According to PBE, TiO2 (P3_121, trigonal) (ε_[0001] = +0.5%, uniaxial) has an energy relative to the unstrained structure of 0.061 meV per atom and an applied uniaxial stress (σ > 0 for tension) of 0.227 GPa.

At the PET-MAD-S 1.6 (machine-learned potential) level, Mg7SeSTe5 (Cm) shows a volume per atom of 30.7 Å^3/atom.

According to MACE-MPA-0 (machine-learned potential), Co3Pd (C2/m, monoclinic) ((001) in-plane biaxial strain of +0.75%) has an energy relative to the unstrained structure of 1.471 meV per atom and an avg. in-plane stress (+ = tension) of 2.528 GPa.

At the PBEsol level, TaSiC2 (P3m1, trigonal) shows a unit cell dimension a of 3.203 Å, a length of lattice vector c of 21.86 Å, a D_calc of 7.973 g/cm³ and a mean NN distance of 1.960 Å.

At the PBE+D3(BJ) level, ZrSSe (C2/m) (+1.5% uniaxial strain along [010], other dimensions held) shows an energy relative to the unstrained structure of 1.964 meV per atom and an applied uniaxial stress (σ > 0 for tension) of 1.785 GPa.

At the PBEsol level, cotunnite SrF2 shows a D_calc of 4.787 g/cm³, a mean NN distance of 2.451 Å, a unit cell dimension a of 6.257 Å, a lattice constant b of 3.769 Å, a length of lattice vector c of 7.391 Å and a Sr-site bond length averaged over the 7 nearest neighbours of 2.487 Å. Experimentally, SrF2 (Fm-3m) has a density of 4.24 g/cm³ (theoretical full density).

According to r2SCAN+D3(BJ), trigonal Se (P3_221, trigonal) (at 1 gigapascals) has a volume per atom of 25.3 Å^3/atom. In the lab, Se (P3121) at ambient pressure shows a volume of 27.26 Å³/atom (diffraction).

According to LDA, PbTiO3 (Amm2) (+1.5% biaxial strain in the (001) plane, other dimensions held) has a theoretical energy band gap of 2.23 eV.

At the PBEsol level, MgZnO2 (P4mm) (+1.5% uniaxial strain along [001]) shows a volume per atom of 9.6 Å^3/atom.

At the vdW-DF-cx level, InOBr (Pmmn, orthorhombic) shows a frequency of the lowest Γ-point optical mode (negative values denote imaginary frequencies) of 46.83 cm⁻¹.

According to PBEsol, ordered NiSi0.25Ge0.75 (Pm, monoclinic) (ε_[001] = -1%, uniaxial) has a volume per atom of 12.8 Å^3/atom.

At the PBE level, ordered Al0.75Sc0.25N (P-43m, cubic) (uniaxial ε_[110] = +1.6%, ε_⊥ = 0) shows a mean NN distance of 1.954 Å, a minimum distance from N to its nearest neighbors of 1.936 Å and a maximum distance from N to its first-shell neighbors of 2.076 Å.